First-principles data

1. CaPdMg₆ [P4/mmm]: DFT (r2SCAN) E_f -0.10 eV atom⁻¹
2. SrGe2Sb2 [R-3m]: mBEEF E_f -0.27 eV atom⁻¹
3. Zn₅Ir₆Al [Immm]: PET-OMat-S (machine-learned potential) E_f -0.28 eV atom⁻¹
4. Ti3Cu4 [I4/mmm]: DFT (r2SCAN) E_f -0.14 eV atom⁻¹; vs experiment: formation enthalpy = -68 kJ/mol (calorimetry)
5. TaW₃S₄Se₄ [Imm2]: MS0 (remark: doubtful: it includes the strain energy of another functional's geometry) E_f -0.68 eV atom⁻¹
6. SrMg₂Au₂Al₂ [R-3m]: DFT (PBEsol) E_f -0.46 eV atom⁻¹
7. YSeF [C2/m]: vdW-DF-cx E_f -2.99 eV atom⁻¹
8. PdInF₆ [P2₁/c]: OFR2 (remark: doubtful: it includes the strain energy of another functional's geometry) E_f -1.89 eV atom⁻¹
9. ordered K₀.₅Na₀.₅CuTe₀.₅Se₀.₅ [P-3m1]: DFT (r2SCAN) E_f -0.70 eV atom⁻¹
10. NbGeAs [P4/nmm]: hybrid DFT (HSE06) E_f -0.58 eV atom⁻¹
11. CaRhAs [P213]: SevenNet-0 (machine-learned potential) E_f -0.85 eV atom⁻¹
12. Nb3Ta5 [P4/mmm]: DFT (PBEsol) E_f 0.00 eV atom⁻¹
13. La₅Cd₂Sn [I4/mcm]: hybrid DFT (HSE06) (remark: doubtful: it includes the strain energy of another functional's geometry) E_f -0.44 eV atom⁻¹
14. Zr₂AuAl₃ [R-3m]: WC E_f -0.65 eV atom⁻¹
15. Ca3MgZn2N2As2 [Pm]: hybrid DFT (HSE06) E_f -0.80 eV atom⁻¹
16. Sn₃Se₅Te [R3]: r²SCAN+rVV10 (remark: doubtful: it includes the strain energy of another functional's geometry) E_f -0.40 eV atom⁻¹